Calculated properties

When InAlO3 in R3c is calculated with PBE, the bulk modulus is 168 GPa.
When CoWO4·H2O in No. 15 is calculated with r²SCAN+U, the formation energy is -1.63 eV per atom.
When NiCs3Cl5 in No. 12 is calculated with r²SCAN+U, the formation energy is -1.84 eV per atom.
We ran HSEsol on TlRbS in No. 194 and found that its magnetic moment is 0.00 μB per atom.
We ran PBEsol+DMFT at 600 K on perovskite MnVO3 in Pnma (double counting: following, kelvin: 600) and found that its magnetic ions' share of the states at the poorer edge of the gap by DMFT, taken as 0 if there is no gap or a wide band sets it is 0.0 % and its mean lasting moment of the Mn atoms by DMFT is 4.8 μB.
We ran PBE on VC in No. 194 and found that its bulk modulus is 304 GPa.
When FeBaH8 in No. 141 (no spin) is calculated with r2SCAN, the formation energy is -0.17 eV per atom.
When W9Ce2O27 in No. 10 is calculated with r2SCAN (remark: the magnetic order is undecided), the largest atomic moment is 0.91 μB, the magnetisation is 0.03 T, the size of the spin polarisation at Fermi level is 3 % and the lead of parallel spins over the best other order is 1.1 meV per magnetic atom.
When MnF2 in Pbcn is calculated with r²SCAN+U fit to orders, Monte Carlo, the Néel temperature by the fit to orders is 58 K. Experiment gives MnF2 (P42/mnm) a Néel temperature of 67.336 K (19F NMR).
When Mn2Li4Sb3 in No. 9 is calculated with r2SCAN, the density is 4.11 g/cm³, the energy above competing phases is 45 meV/atom, the cohesive energy is 2.77 eV/atom and the states at Fermi level is 0.23 per eV per atom.
We ran r²SCAN+U+rVV10 on Co2WCl7 in P2/c and found that its volume is 25.9 Å³ per atom.
We ran r²SCAN+U on Li3AlMo2O6 in C2/m and found that its formation energy is -2.34 eV per atom.
We ran r²SCAN+D4 on monoclinic Ag2CO3 and found that its magnetic moment is 0.00 μB per atom.
When Al9Ni2Ba in No. 191 is calculated with r2SCAN, the density is 3.86 g/cm³, the energy above competing phases is -10 meV/atom, the cohesive energy is 4.04 eV/atom and the states at Fermi level is 0.32 per eV per atom. Experimentally, it has a density of 3.8 g/cm³ (single crystal, measured density).
When LaBiNi2O6 in Pmc21 is calculated with r²SCAN+U, the volume is 11.4 Å³ per atom.
We ran r2SCAN on TiTa2C2 in R-3m and found that its density is 11.65 g/cm³, its energy above competing phases is -24 meV/atom, its cohesive energy is 8.02 eV/atom and its states at Fermi level is 0.19 per eV per atom.
We ran PBE on Hf5Mg2O12 in No. 2 and found that its volume is 11.8 Å³ per atom.
We ran PBE force theorem, mean field on CoMnSi in No. 189 (transition: Curie) and found that its mean-field Curie temperature by the force theorem is 914 K.
When Ta2PbS2 in No. 187 is calculated with r²SCAN+rVV10, the density is 9.97 g/cm³, the cohesive energy is 5.60 eV/atom and the states at Fermi level is 0.326 per eV per atom.
We ran r²SCAN+D3 on CaF2·6H2O in No. 148 and found that its formation energy is -1.50 eV per atom.
We ran r2SCAN on Sn2AuAs2 in No. 166 and found that its density is 7.96 g/cm³, its energy above competing phases is 196 meV/atom, its cohesive energy is 3.03 eV/atom and its states at Fermi level is 0.31 per eV per atom.
When (H3O)Cl·H2O in No. 8 is calculated with r²SCAN+rVV10, the volume is 9.3 Å³ per atom. When H5ClO2 (P21/c) is measured, the volume is 9.90 Å³/atom (diffraction).
We ran a fit to the RPA's screening (on r²SCAN's bands) on RbBaAgC4 in I4mm and found that its inverse range of the screening is 1.20 Å⁻¹.
When RhZnIO6 in No. 149 is calculated with r2SCAN, the formation energy is -0.76 eV per atom.
When CrPS3 in No. 157 is calculated with r2SCAN, the volume is 19.9 Å³ per atom.
When Mo2AlRbO8 in No. 164 is calculated with r2SCAN, the density is 3.58 g/cm³, the energy above competing phases is -19 meV/atom and the cohesive energy is 5.64 eV/atom.
When TaPbF7 in No. 11 is calculated with r2SCAN, the formation energy is -3.25 eV per atom.
When Be2RbF5 in No. 146 is calculated with r²SCAN+rVV10, the computed least direct gap is 7.69 eV.
When YRu3Ga2 in P6/mmm is calculated with r2SCAN, the formation energy is -0.36 eV per atom.
We ran LDA against the same mixture on ordered Sn0.6Ge0.4O2 in No. 14 (compare: mixture) and found that its energy in LDA above the mixture of its competing phases is 51 meV per atom.
We ran r2SCAN on CsAlO2 in Cmce and found that its volume is 18.6 Å³ per atom. When CsAlO2 (Fd-3m) is measured, the volume is 16.60 Å³/atom (diffraction).
When Mg2AlTaO6 in R3 is calculated with a fit to the RPA's screening (on r²SCAN's bands), the inverse range of the screening is 1.45 Å⁻¹.